Fe1 Hf14 O32 Zr1 (space group No. 1) / r2SCAN (remark: the magnetic order is undecided) / maximum local moment m_max 3.17 μB / volume magnetization μ0M 0.08 T / energy change from FM to the most stable non-FM ordering 0.0 meV per magnetic atom
Ba16 Hg1 I48 Mn7 (space group No. 2) / r²SCAN+U+rVV10 (remark: the magnetic order is undecided) / maximum local moment m_max 4.61 μB / volume magnetization μ0M 0.02 T / energy change from FM to the most stable non-FM ordering -1 meV per magnetic atom
Pd1 Ti2 V1 (space group No. 123) / r2SCAN / maximum local moment m_max 1.28 μB / volume magnetization μ0M 0.00 T / absolute DOS spin polarization at EF 0.00 % / energy change from FM to the most stable non-FM ordering -17 meV per magnetic atom
Ru2WSi (space group I4/mmm) / r2SCAN / maximum local moment m_max 0.56 μB / volume magnetization μ0M 0.32 T / absolute DOS spin polarization at EF 36 % / energy change from FM to the most stable non-FM ordering 13 meV per magnetic atom
Co2 Dy2 Fe1 (space group No. 71) / r2SCAN (remark: 4f moments left out) / maximum local moment m_max 2.76 μB / volume magnetization μ0M 0.00 T / absolute DOS spin polarization at EF 0.00 % / energy change from FM to the most stable non-FM ordering -44 meV per magnetic atom
Mn2Au5 (space group C2/m) / r2SCAN / maximum local moment m_max 4.28 μB / volume magnetization μ0M 0.00 T / absolute DOS spin polarization at EF 0.00 % / energy change from FM to the most stable non-FM ordering -21 meV per magnetic atom
MnSn2O6 (space group Pbcn) / r²SCAN+U+rVV10 / maximum local moment m_max 2.58 μB / volume magnetization μ0M 0.00 T / energy change from FM to the most stable non-FM ordering -2 meV per magnetic atom
Ir1 Na1 O4 Y1 (space group No. 62) / r2SCAN (remark: the magnetic order is undecided) / maximum local moment m_max 0.45 μB / volume magnetization μ0M 0.00 T / absolute DOS spin polarization at EF 0.00 % / energy change from FM to the most stable non-FM ordering -2 meV per magnetic atom
Ba2GeN (space group Pnma) / r2SCAN (remark: the magnetic order is undecided) / maximum local moment m_max 0.06 μB / volume magnetization μ0M 0.03 T / absolute DOS spin polarization at EF 20 %
Pr6 Zn5 (space group No. 139) / r2SCAN (remark: 4f moments left out; the magnetic order is undecided) / maximum local moment m_max 0.13 μB / volume magnetization μ0M 0.03 T / absolute DOS spin polarization at EF 4 % / energy change from FM to the most stable non-FM ordering 3 meV per magnetic atom
Ga1 Mn2 O4 (space group No. 74) / r²SCAN+U / maximum local moment m_max 4.01 μB / volume magnetization μ0M 0.00 T / energy change from FM to the most stable non-FM ordering -30 meV per magnetic atom
Ag7Cd4MnSi4S16 (space group P1) / r²SCANh / maximum local moment m_max 4.07 μB / volume magnetization μ0M 0.07 T
Ca7 Ga1 Mo8 O32 (space group No. 1) / r²SCANh (remark: the magnetic order is undecided) / maximum local moment m_max 0.17 μB / volume magnetization μ0M 0.02 T
Ni4 Pt1 U1 (space group No. 216) / r2SCAN / maximum local moment m_max 0.80 μB / volume magnetization μ0M 0.02 T / absolute DOS spin polarization at EF 67 %
Ca8 Fe8 La8 Mn7 Nb1 O48 (space group No. 1) / r²SCAN+U / maximum local moment m_max 3.95 μB / volume magnetization μ0M 0.68 T / energy change from FM to the most stable non-FM ordering -15 meV per magnetic atom
La2FeC (space group Immm) / r²SCAN+rVV10 / maximum local moment m_max 2.11 μB / volume magnetization μ0M 0.00 T / absolute DOS spin polarization at EF 0.00 % / energy change from FM to the most stable non-FM ordering -218 meV per magnetic atom
Fe65 Si63 (space group No. 221) / r2SCAN (remark: the magnetic order is undecided) / maximum local moment m_max 3.08 μB / volume magnetization μ0M 0.04 T / absolute DOS spin polarization at EF 37 %
Fe1 O1 (space group No. 71) / r²SCAN+U (remark: the magnetic order is undecided) / maximum local moment m_max 3.45 μB / volume magnetization μ0M 0.00 T [experiment: Fe1 O1 (Fm-3m): ordered moment = 4.03 μB (for Fe, for the composition Fe₀.₉₉O, at 8 K, by neutron diffraction, on a powder)]
Cu1 O56 P16 W7 (space group No. 2) / r²SCAN+U (remark: the magnetic order is undecided) / maximum local moment m_max 0.97 μB / volume magnetization μ0M 0.08 T / energy change from FM to the most stable non-FM ordering -1 meV per magnetic atom
ZrAs (space group I41md) / r2SCAN / maximum local moment m_max 0.31 μB / volume magnetization μ0M 0.00 T / absolute DOS spin polarization at EF 0.00 % / energy change from FM to the most stable non-FM ordering -11.4 meV per magnetic atom
Fe1 O7 Sb1 Y2 (space group No. 74) / r2SCAN / maximum local moment m_max 3.91 μB / volume magnetization μ0M 0.00 T / energy change from FM to the most stable non-FM ordering -92 meV per magnetic atom
Al1 Ni6 V1 (space group No. 225) / r²SCAN+rVV10 (remark: the magnetic order is undecided) / maximum local moment m_max 0.27 μB / volume magnetization μ0M 0.02 T / absolute DOS spin polarization at EF 50 % / energy change from FM to the most stable non-FM ordering 1 meV per magnetic atom
Co1 Mn1 (space group No. 129) / r2SCAN / maximum local moment m_max 3.48 μB / volume magnetization μ0M 0.00 T / absolute DOS spin polarization at EF 0.00 % / energy change from FM to the most stable non-FM ordering -121 meV per magnetic atom
Fe15 Sb1 Ti16 (space group No. 225) / r2SCAN / maximum local moment m_max 2.15 μB / volume magnetization μ0M 0.23 T / absolute DOS spin polarization at EF 16 %